DFT results

Compound, Symmetry, System, lab value, Theory, Remark, Result
rock-salt titanium(III) nitride, Fm-3m, +3.6% shear strain between [110] and [001], -, PET-OMAD-S (machine-learned potential), -, strain-induced change in total energy 4.883 meV atom⁻¹; stress in shear 4.607 GPa
Hf2Sn2SeS7, P1, +1.5% biaxial strain in the (001) plane, -, PET-MAD-S 1.6 (machine-learned potential), -, strain-induced change in total energy 4.253 meV atom⁻¹; average in-plane stress (σ_xx + σ_yy)/2 (tensile > 0) 2.170 GPa
RuNiSi2, P4/mmm, -, -, GGA-PBEsol, -, stiffness matrix element C13 182.8 GPa; stiffness matrix element C33 363.7 GPa; stiffness matrix element C44 87.67 GPa; Poisson's ratio (Hill) 0.347; polycrystalline longitudinal sound velocity 6.723 km s⁻¹; polycrystalline transverse sound velocity 3.251 km s⁻¹
silver bismuth sulphide, R-3m, started as P-3m1, AgBiS2 (P-3m1): volume 22.79 Å³/atom (diffraction), PET-OMat-S (machine-learned potential), -, V/N 22.6 Å³/atom
beta-quartz germanium(IV) oxide, -, -, -, GGA-PBEsol, doubtful, hole effective mass (harmonic mean over directions) 3.420 m0
Ba2SrHf3O9, P4/mmm, -, -, GGA-PBE, -, calculated smallest direct gap 3.839 eV
CrB-type calcium monosilicide, -, at 2 GPa, -, PET-OMat-S (machine-learned potential), -, softest optical mode frequency at q = 0 (negative if unstable) 156.9 1/cm
CoPtCu, P3m1, -1.6% biaxial strain in the (0001) plane, -, GGA-PBEsol, -, net magnetic moment μ 0.62 μB per atom
Hf2Ti7, Amm2, "+3% uniaxial strain along [100], other dimensions held", -, PET-OMat-S (machine-learned potential), -, "strain-induced change in total energy 10.68 meV atom⁻¹; uniaxial stress (+ tensile, − compressive) 6.100 GPa"
MgSnAs2, R3m, -4.5% uniaxial strain along [0001], -, GGA-PBEsol, -, "strain-induced change in total energy 10.14 meV atom⁻¹; uniaxial stress (+ tensile, − compressive) -2.525 GPa"
WC-type hafnium monosulfide, P-6m2, -, -, PET-MAD-S 1.6 (machine-learned potential), -, isotropic shear modulus μ (Hill approximation) 105.6 GPa; Hill Young's modulus E_H 255.7 GPa; stiffness matrix element C11 246.2 GPa; stiffness matrix element C12 76.26 GPa; stiffness matrix element C13 96.03 GPa; stiffness matrix element C33 310.0 GPa
PdSe, P42/m, -, -, DFT-LDA, doubtful: it includes the strain energy of another functional's geometry, E_form -0.30 eV atom⁻¹